Calculated properties

Ca2AuO2Cl (R-3m, #166) by MS0 → volume 19.3 Å³ per atom
Pt5CuP (P4/mmm), +1.2% uniaxial strain along [100] by DFT (PBEsol) → volume 14.6 Å³ per atom
TaPd6Al (P4/mmm, #123), +2% uniaxial deformation along [001] by PET-OMat-S (machine-learned potential) → volume 15.3 Å³ per atom
KSbSe2 (P4/mbm, #127) by SevenNet-0 (machine-learned potential) → volume 31.1 Å³ per atom [expt.: KSbSe2 (P-1): volume 30.48 Å³/atom (diffraction)]
Ba2CaMgCd2Sb2As2 (Cm, #8) by HSE06 hybrid DFT → volume 29.8 Å³ per atom
PbGe14Si (P3m1), at 1 GPa by DFT (PBEsol) → volume 23.4 Å³ per atom
MnCo2Ir2ZnGa2 (P4mm, #99) by BEEF-vdW → volume 13.1 Å³ per atom
Cu2HgTiS4 (I-42m), +2.25% uniaxial strain along [100] by r2SCAN meta-GGA → volume 20.3 Å³ per atom
TaVGe (Imma, #74) by PET-OMat-S (machine-learned potential) → volume 15.3 Å³ per atom
CeBiO2Te (P21/m) by MACE-MPA-0 (machine-learned potential) → volume 24.1 Å³ per atom
Ir3CuAl3 (R3m, #160), -1.2% (10-10) biaxial strain by DFT (PBEsol) → volume 13.8 Å³ per atom
Zr5Ta (P-62m, #189) by EAM (force field) → volume 22.4 Å³ per atom